Computed values

Compound & Symmetry & System & Theory & Remark & Highest zone-center phonon [cm-1] & expt. \\
\hline
Mg2Y3Sc & P4/mmm & -1.5% uniaxial strain along [100] & r2SCAN & without LO-TO splitting & 226 & - \\
Sn$_3$O$_4$ & P2$_1$/c & - & r²SCAN+rVV10 & without LO-TO splitting & 722 & Sn3O4 (monoclinic, P21/c): highest zone-centre phonon = 700 cm⁻¹ (film, 295 K, Raman) \\
Hg$_4$MgSe$_2$Te$_3$ & R3m & - & PBEsol & without LO-TO splitting & 259 & - \\
AlAg$_2$BS$_4$ & I-4 & under biaxial strain of +0.75% in the (001) plane & PBEsol & without LO-TO splitting & 613 & - \\
Ga5AlP4Sb2 & Pmm2 & - & MACE-MPA-0 (machine-learned potential) & without LO-TO splitting & 393 & - \\
Zn$_2$Pb$_3$S$_5$ & R-3m & - & PET-OMAD-S (machine-learned potential) & without LO-TO splitting & 261 & - \\
Y2CN2O2 & P63/mmc & +1.5% uniaxial strain along [0001] & r2SCAN & without LO-TO splitting & 2219 & - \\
rocksalt GaTe & Fm-3m & under biaxial strain of +1.5% in the (001) plane & HSE06 & without LO-TO splitting & 117 & unstrained GaTe (C2/m): highest zone-centre phonon = 284 cm⁻¹ (Raman scattering) \\
GaIrHfMg & F-43m & - & r2SCAN & without LO-TO splitting & 307 & - \\
H2SeCl & P1 & - & LDA & doubtful; without LO-TO splitting & 2270 & - \\
CdZnO$_2$ & P4/mmm & +1.2% [001] uniaxial strain & HSE06 & without LO-TO splitting & 464 & - \\
Cu$_2$BaTe$_2$ & P-3m1 & - & r2SCAN & without LO-TO splitting & 147 & - \\